Calculated properties

orthorhombic tridymite (silicon(IV) oxide) (space group C222$_1$, No. 20), biaxially strained by -2% in the (001) plane
functional: DFT (PBEsol)
cell volume per atom: 15 Å³ per atom
experimental value: unstrained SiO2 (C2221): volume = 15.08 Å³/atom (diffraction)

BaTiO3 (space group C2221), +0.5% uniaxial strain along [001]
functional: PET-OMat-S (machine-learned potential)
cell volume per atom: 14 Å³ per atom
experimental value: unstrained BaTiO3 (R3m): volume = 12.85 Å³/atom (diffraction)

tetragonal KBr$_2$Cl (space group P4/mmm, No. 123)
functional: PET-MAD-S 1.6 (machine-learned potential)
cell volume per atom: 40 Å³ per atom

tetragonal Pb$_2$Au (space group I4/mcm, No. 140)
functional: DFT-LDA
cell volume per atom: 25 Å³ per atom
experimental value: volume = 25.13 Å³/atom (diffraction)

tetragonal NiFe (space group P4mm, No. 99), biaxially strained by -1.5% in the (001) plane
functional: DFT (PBE)
cell volume per atom: 11 Å³ per atom
experimental value: unstrained NiFe (P4/mmm): volume = 11.49 Å³/atom (diffraction)

trigonal Zr$_3$CN$_2$ (space group P$\bar{3}$m1, No. 164), biaxially strained by +2% in the (0001) plane
functional: rVV10
cell volume per atom: 13 Å³ per atom

rhombohedral ordered Sn$_{0.25}$Si$_{0.25}$Ge$_{0.5}$ (space group R3m, No. 160), biaxially strained by +1.6% in the (0001) plane
functional: MACE-MPA-0 (machine-learned potential)
cell volume per atom: 26 Å³ per atom

TiTaRu2 (space group P4/mmm), +1% biaxial strain in the (001) plane
functional: DFT (PBEsol)
cell volume per atom: 15 Å³ per atom

NiAl7 (space group I4/mmm), +1.2% biaxial strain in the (001) plane
functional: DFT (PBEsol)
cell volume per atom: 15 Å³ per atom

CaNi2As2 (space group I4/mmm)
functional: DFT (r2SCAN)
cell volume per atom: 16 Å³ per atom

rhombohedral TiCrN$_2$ (space group R$\bar{3}$m, No. 166)
functional: MACE-MPA-0 (machine-learned potential)
cell volume per atom: 9 Å³ per atom

tetragonal lead(II) zirconate (space group P4mm, No. 99), biaxially strained by -2.25% in the (001) plane
functional: DFT-LDA
cell volume per atom: 14 Å³ per atom
experimental value: unstrained PbZrO3 (Pbam): volume = 14.25 Å³/atom (300 K, diffraction)